DFT results

At the r2SCAN+rVV10 level, Ni6CoSi7 (P4/mmm) (-1.5% biaxial strain in the (100) plane) shows a density of states within about 0.4 eV of the Fermi energy of 0.328 states/eV per atom. At the r2SCAN meta-GGA level, Cd2Ga2Sn3 (P-1) (P-1 order with 50% unlike pairs) shows a density of states within about 0.4 eV of the Fermi energy of 0.408 states/eV per atom. According to r2SCAN meta-GGA, ReWCr10 (P-1) (+3% biaxial strain in the (001) plane, other dimensions held) has a density of states within about 0.4 eV of the Fermi energy of 0.808 states/eV per atom and an average of the two in-plane principal stresses (tension taken as positive) of 17.43 GPa. According to GGA-PBEsol, Sr2Ge3Se8 (C2/m) (at 4 GPa) has a density of states within about 0.4 eV of the Fermi energy of 0.322 states/eV per atom. According to GGA-PBEsol, HfScIr2 (P42/mmc) (+3.6% uniaxial strain along [100], other dimensions held) (remark: doubtful: the cells may differ in a second way, such as a distortion that only some of them made, so their differences needn't come from the stated change) has a density of states within about 0.4 eV of the Fermi energy of 0.690 states/eV per atom. According to optB86b-vdW, ZrTi4Se10 (P-3m1) (at 2 GPa) has a density of states within about 0.4 eV of the Fermi energy of 0.377 states/eV per atom. According to DFT-LDA, FeAg2 (Pnma) has a density of states within about 0.4 eV of the Fermi energy of 0.599 states/eV per atom, a spin polarization ratio near the Fermi energy of -46.94 % and a highest spin moment of any atom of 2.694 μB. According to LAK, Hf3SnSe7Te (P3m1) (+2.4% biaxial strain in the (0001) plane, other dimensions held) (remark: doubtful: the average over energy may be far from the value at the Fermi level itself, and can even change the other way) has a density of states within about 0.4 eV of the Fermi energy of 0.108 states/eV per atom. According to optB86b-vdW, Ta3Nb2CrC6 (P3m1) (-4.5% uniaxial strain along [1-100], other dimensions held) has a density of states within about 0.4 eV of the Fermi energy of 0.400 states/eV per atom, a spin polarization ratio near the Fermi energy of 15.86 % and a highest spin moment of any atom of 1.468 μB. According to MGGAC, Sr9Cd4Bi9 (Pbam) has a density of states within about 0.4 eV of the Fermi energy of 0.278 states/eV per atom. At the HSE06 hybrid DFT level, TaNb2Mo2W6 (Cm) shows a density of states within about 0.4 eV of the Fermi energy of 0.358 states/eV per atom. At the GGA-PBEsol level, Zr8Cu2FeNi (P422) (+1.8% shear strain between [001] and [110]) shows a density of states within about 0.4 eV of the Fermi energy of 1.212 states/eV per atom, an elastic strain energy of 0.493 meV per atom and a τ of 0.492 GPa. At the r2SCAN meta-GGA level, Zr5CrN6 (C2/m) (on the lattice of Ti5CrN6) shows a density of states within about 0.4 eV of the Fermi energy of 0.424 states/eV per atom. According to vdW-DF-cx, In3B3N4P2 (Amm2) (at 5 GPa) (remark: doubtful) has a density of states within about 0.4 eV of the Fermi energy of 0.200 states/eV per atom. According to HSE06 hybrid DFT, Pd3Te8 (R-3) has a density of states within about 0.4 eV of the Fermi energy of 0.430 states/eV per atom. At the OFR2 level, Ag2NiGeSe4 (I-4) (spins ferromagnetic) shows a density of states within about 0.4 eV of the Fermi energy of 0.562 states/eV per atom, a spin polarization ratio near the Fermi energy of -24.79 % and a highest spin moment of any atom of 0.787 μB. At the SCAN level, carbon diselenide (CSe2) (P63/mmc) (at 4 GPa) shows a density of states within about 0.4 eV of the Fermi energy of 0.525 states/eV per atom. According to optB88-vdW, RuRhNi2Cu8 (I4/mmm) has a density of states within about 0.4 eV of the Fermi energy of 0.895 states/eV per atom and a highest spin moment of any atom of 0.338 μB. According to DFT-LDA, PdTa2O6 (P42/mnm) has a density of states within about 0.4 eV of the Fermi energy of 0.477 states/eV per atom. According to r2SCAN meta-GGA, HfMn2Ga5 (I4/mmm) (spins alternating (100) planes) has a density of states within about 0.4 eV of the Fermi energy of 0.518 states/eV per atom, a highest spin moment of any atom of 3.539 μB and an energy relative to the FM-initialized state of 218.4 meV per Mn atom. At the r2SCAN meta-GGA level, uranium diantimonide (USb2) (P4/nmm) (+1.5% uniaxial strain along [100]) (remark: doubtful: the cells may be in different spin or electronic states, so their differences needn't come from the stated change) shows a density of states within about 0.4 eV of the Fermi energy of 0.839 states/eV per atom and a highest spin moment of any atom of 2.165 μB. Measurements on unstrained USb2 (P4/nmm) find an ordered moment of 1.88 μB (for U). At the r2SCAN meta-GGA level, ScNbMnFe (P42/mmc) shows a density of states within about 0.4 eV of the Fermi energy of 0.939 states/eV per atom, a spin polarization ratio near the Fermi energy of -27.30 %, a highest spin moment of any atom of 2.390 μB and a configurational energy (F-43m ordering taken as zero) of 0.000 meV per atom. At the r2SCAN meta-GGA level, Ba7ScBi2O2 (I4/mmm) (on the lattice of Ba7GaBi2O2) shows a density of states within about 0.4 eV of the Fermi energy of 0.864 states/eV per atom. At the GGA-PBEsol level, TaRh (Pmma) shows a density of states within about 0.4 eV of the Fermi energy of 0.807 states/eV per atom. According to PBEsol+D3(BJ), C8H6N2O2Te4 (P-1) (at 8 GPa) has a density of states within about 0.4 eV of the Fermi energy of 0.053 states/eV per atom. According to r2SCAN meta-GGA, Ir2CoPt (P4mm) (spins 90° spiral) has a density of states within about 0.4 eV of the Fermi energy of 1.030 states/eV per atom and a highest spin moment of any atom of 1.945 μB. At the GGA-PBEsol level, FePt5 (Cmmm) (spins ferromagnetic) shows a density of states within about 0.4 eV of the Fermi energy of 1.005 states/eV per atom, a spin polarization ratio near the Fermi energy of -20.53 % and a highest spin moment of any atom of 3.193 μB. According to r2SCAN+SOC, Cu4AlInS6 (Cm) (+1% uniaxial strain along [001]) has a density of states within about 0.4 eV of the Fermi energy of 0.526 states/eV per atom. At the GGA-PBEsol level, Cr3Pb3STe5 (Cm) shows a density of states within about 0.4 eV of the Fermi energy of 0.432 states/eV per atom, a spin polarization ratio near the Fermi energy of 63.47 % and a highest spin moment of any atom of 3.658 μB. According to GGA-PBEsol, Pt4CoCu3O8 (R-3m) has a density of states within about 0.4 eV of the Fermi energy of 0.790 states/eV per atom, a spin polarization ratio near the Fermi energy of -3.77 % and a highest spin moment of any atom of 0.164 μB. At the r2SCAN+rVV10 level, Ni4AgPdSn8 (C2/m) shows a density of states within about 0.4 eV of the Fermi energy of 0.329 states/eV per atom. According to WC, TaNbZn4Tl2 (P4/mmm) (+1% biaxial strain in the (110) plane) has a density of states within about 0.4 eV of the Fermi energy of 0.320 states/eV per atom.